VNbO4 in I-4m2 (spins ferromagnetic) was studied in GGA-PBEsol, where its theoretical band gap equals 0.00 eV.
GeSi5N8 in Pm (-3% uniaxial strain along [010]) was studied in HSE06@PBE, where its theoretical band gap equals 5.41 eV.
Within HSE, a sheet of GaCl3 (on the lattice of ScCl3) is found to have a theoretical band gap of 5.09 eV.
Within GW (G₀W₀@PBE), YNiSb in F-43m is found to have a theoretical band gap of 0.86 eV.
Within AM05, HfZrTi₂Si₈ in Amm2 ((001) biaxial strain, ε = +1%) is found to have a theoretical band gap of 0.00 eV.
Ba2ZrTiO6 in Fm-3m (+2% uniaxial strain along [001]) was studied in GGA-PBEsol, where its theoretical band gap equals 2.35 eV. In experiments on unstrained Ba2ZrTiO6 (alloy, Pm-3m), the band gap is 3.3 eV (diffuse reflectance).
Within HSE06@PBE, In₃Ga₂AlP₆ in Cm is found to have a theoretical band gap of 1.97 eV.
Within HSE06+D3(BJ), InAlO₃ in R3c is found to have a theoretical band gap of 4.13 eV.
CoNi₂Si₆ in I4/mmm (uniaxial strain ∥ [100]: +2%) was studied in GGA-PBE, where its theoretical band gap equals 0.00 eV.
ordered Sc₀.₅Ga₀.₅N in R3̄m was studied in rev-vdW-DF2, where its theoretical band gap equals 1.50 eV.
L-SbOF was studied in r²SCAN+rVV10, where its theoretical band gap equals 3.57 eV.
Within GGA-PBE, Na₂SeO₄ in Fddd (uniaxial strain ∥ [001]: +1.6%) is found to have a theoretical band gap of 3.39 eV.
ordered Mg₀.₅Zn₀.₅Cl₂ in P2/m (lattice parameters set to MgCdCl₄ values) was studied in HSE06@PBE, where its theoretical band gap equals 5.26 eV.
ZrSi₂C₃ in P3m1 was studied in HSEsol, where its theoretical band gap equals 0.62 eV.
Al₃P₂As in P3m1 was studied in GW (G₀W₀@PBE), where its theoretical band gap equals 1.98 eV.
Within GGA-PBE, SnNiPF in P4/mmm is found to have a theoretical band gap of 0.00 eV.
Within PBE+D3, Ge2N2O in Imm2 (-1.5% uniaxial strain along [010]) is found to have a theoretical band gap of 2.67 eV.
Within GGA-PBE, B1 PbS (uniaxial strain ∥ [001]: +1.6%) is found to have a theoretical band gap of 0.34 eV. When unstrained PbS (Fm-3m) is measured, the band gap is 0.41 eV (bulk).
ordered AlAs₀.₅P₀.₅ in P3m1 was studied in HSE, where its theoretical band gap equals 2.32 eV.
GaAl2P3 in P3m1 was studied in r²SCAN, where its theoretical band gap equals 1.87 eV.
tetragonal perovskite PbTiO₃ was studied in HSE, where its theoretical band gap equals 3.05 eV.
MgGa2SiO6 in P-6m2 (at 4.5 GPa) was studied in GW (G₀W₀@PBE), where its theoretical band gap equals 2.23 eV.
SnBi₄Te₇ in P3̄m1 ((0001) biaxial strain, ε = +0.75%) was studied in rev-vdW-DF2, where its theoretical band gap equals 0.27 eV.
Within SCAN, body-centered cubic V is found to have a theoretical band gap of 0.00 eV. Experiment gives V (Im-3m) a band gap of 0 eV (a metal, no gap).